Computed values

1. Mo4Se7S, atomically thin sheet, +1% biaxial strain in its plane: DFT (PBE) (remark: doubtful) ionization potential (IP) 5.27 eV
2. trigonal HfMo2N3 (hafnium molybdenum nitride) [P-3m1], on the lattice of HfTa2N3: DFT (PBEsol) calculated band gap Eg 0.00 eV
3. platinum diselenide, atomically thin sheet, -1.5% biaxial strain in its plane: DFT (PBE) frequency of the lowest Γ-point optical mode (negative values denote imaginary frequencies) 173.4 1/cm
4. orthorhombic SnGe2SiO8 [Pmmm], +1.5% biaxial strain in the (001) plane: DFT (PBE) (remark: without LO-TO splitting) highest Γ-point phonon frequency 820 1/cm
5. tetragonal InTi2S4I [P4/mmm]: DFT (PBE) density of states within about 0.2 eV of the Fermi energy 0.804 states/eV per atom, Voigt–Reuss–Hill shear modulus 13.03 GPa, Young's modulus (Voigt–Reuss–Hill average) 36.12 GPa, stiffness matrix element C11 76.31 GPa, stiffness matrix element C12 63.40 GPa, stiffness matrix element C13 36.82 GPa
6. orthorhombic SnSi2Ge3 [Imm2], +2.4% biaxial strain in the (001) plane: DFT (PBE) E_strained − E_unstrained 9.595 meV/atom, average in-plane stress (σxx + σyy)/2 (tensile > 0) 2.575 GPa
7. hexagonal gallium(III) phosphide: GFN1-xTB (tight binding) Voigt–Reuss–Hill shear modulus 38.32 GPa, Young's modulus (Voigt–Reuss–Hill average) 97.01 GPa, stiffness matrix element C11 125.2 GPa, stiffness matrix element C12 46.88 GPa, stiffness matrix element C13 32.75 GPa, stiffness matrix element C33 146.3 GPa [lab value: GaP (F-43m): shear modulus = 56.5 GPa, Young's modulus = 142 GPa]
8. zinc-blende indium(III) phosphide [F-43m], -0.75% uniaxial strain along [110]: PET-OMat-S (machine-learned potential) (remark: without LO-TO splitting) highest Γ-point phonon frequency 286 1/cm [lab value: unstrained InP (zinc blende, F-43m): highest zone-centre phonon = 302 cm⁻¹ (confocal micro-Raman)]